Compound  Case  Method  Theoretical widest gap in the density of states around E_F [eV]  Theoretical energy of the lowest unoccupied state relative to the highest occupied state [eV]  Total spin moment m_s of the cell [μ_B]  Largest local magnetic moment (spin contribution) [μ_B]  lab value
calciotantite (CaO11Ta4)  P_O defect (site 3 of 3), 1-in-22 replacement  HSE  1.994  1.994  1  0.532  undoped CaO11Ta4 (P6322): band gap 4.4 eV (powder)